Calculated properties

We ran PET-OMat-S (machine-learned potential) on CaMg6Pr (space group P-6m2) and found that its volume is 26.7 Å³ per atom.
When RbNaMgO2 (space group C2/c) is calculated with SevenNet-l3i5 (machine-learned potential), the volume is 16.6 Å³ per atom.
When BeZn3S4 (space group Fmm2) is calculated with HSE06, the volume is 18.3 Å³ per atom.
We ran PBEsol on Rb8K4AsP3 (space group Imm2) and found that its volume is 37.9 Å³ per atom.
We ran HSE06 on KLiTlSb (space group R3m) and found that its volume is 32.9 Å³ per atom.
When K2Cu2SiC3 (space group I4mm) is calculated with HSE06, the volume is 26.7 Å³ per atom.
We ran r2SCAN+rVV10 on Pd3Zn2O8 (space group C2/m) and found that its volume is 11.1 Å³ per atom.
We ran MACE-MPA-0 (machine-learned potential) on K4Ca4As3P (space group I4mm) and found that its volume is 32.5 Å³ per atom.
When Hf2TaSe6 (space group R-3) is calculated with r2SCAN+D3(BJ), the volume is 23.9 Å³ per atom.
We ran PET-MAD-S 1.6 (machine-learned potential) on tribarium tungstate (space group C2/m) and found that its volume is 16.9 Å³ per atom.
We ran PBEsol on Mg3ZrTa2Zn3Sn3 (space group P-1) and found that its volume is 18.2 Å³ per atom.
We ran r²SCAN on CaAg2Ga (space group Pnma) and found that its volume is 20.8 Å³ per atom.
When LaCoSi3 (space group I4mm) is calculated with PBEsol, the volume is 16.5 Å³ per atom.
When NbNiSi2 (space group P4/nmm) is calculated with r²SCAN, the volume is 13.7 Å³ per atom.
We ran SevenNet-0 (machine-learned potential) on VWAs8 (space group C2) and found that its volume is 20.0 Å³ per atom.
When Sc3AuAl2 (space group P4/mmm) is calculated with r2SCAN+SOC, the volume is 19.3 Å³ per atom.
When BaCu2In (space group R-3m) is calculated with r2SCAN+SOC, the volume is 25.1 Å³ per atom.
In the lab, CsAgCl2 (Cmcm) shows a volume of 29.84 Å³/atom (diffraction). When CsAgCl2 (space group P4/nmm) is calculated with r²SCAN, the volume is 31.6 Å³ per atom.
Experiment gives ScF3 (Pm-3m) a volume of 16.15 Å³/atom (300 K, diffraction). We ran PET-MAD-S 1.6 (machine-learned potential) on ReO3-type scandium fluoride and found that its volume is 16.4 Å³ per atom.
When ScIn2AlN4 (space group Pm) is calculated with PET-MAD-S 1.6 (machine-learned potential), the volume is 13.9 Å³ per atom.
We ran PET-OMat-S (machine-learned potential) on tantalum arsenide (space group P6_3/mmc) and found that its volume is 17.5 Å³ per atom.
We ran r²SCAN on Ca3Sn2PbHg3O6Cl6 (space group Cm) and found that its volume is 20.5 Å³ per atom.
When Zn4Se5O3 (space group P-43m) is calculated with PBEsol, the volume is 16.5 Å³ per atom.
When RbTlIn2I2Cl2 (space group P2/m) is calculated with mBEEF, the volume is 42.2 Å³ per atom.